Computed values

MoSeI [F4̄3m, No. 216] | rev-vdW-DF2 | ΔE_f -0.5 eV per atom
Li₃BN₂ [C2/m, No. 12] | r²SCANh | ΔE_f -0.9 eV per atom; vs expt.: Li3BN2 (P42/mnm): formation enthalpy = -534.5 kJ/mol (high-temperature oxide melt drop solution calorimetry)
FeScSbO₆ [P4₂nm, No. 102] | DFT-PBE | ΔE_f -1.9 eV per atom
PtRuTe₄ [P2/m, No. 10] | DFT-r2SCAN | ΔE_f -0.3 eV per atom
Co2CrAl [Fm-3m] | r²SCAN+rVV10 | ΔE_f -0.2 eV per atom
LaIrI [P3̄m1, No. 164] | HSE06+D3 | ΔE_f -1.2 eV per atom
schreibersite (Fe₂NiP) | DFT-r2SCAN | ΔE_f -0.3 eV per atom
BaYAgTe₃ [Cmcm, No. 63] | optB86b-vdW | ΔE_f -1.3 eV per atom
pyrite-type PtP₂ | r²SCAN+rVV10 | ΔE_f -0.8 eV per atom
Al5C3N [P63/mmc] | DFT-r2SCAN | ΔE_f -0.5 eV per atom
Ni₂ZnAl [P4/mmm, No. 123] | DFT-r2SCAN | ΔE_f -0.5 eV per atom
ordered Fe₃Ga₀.₅Al₀.₅ [P4/mmm, No. 123] | DFT-PBE | ΔE_f -0.2 eV per atom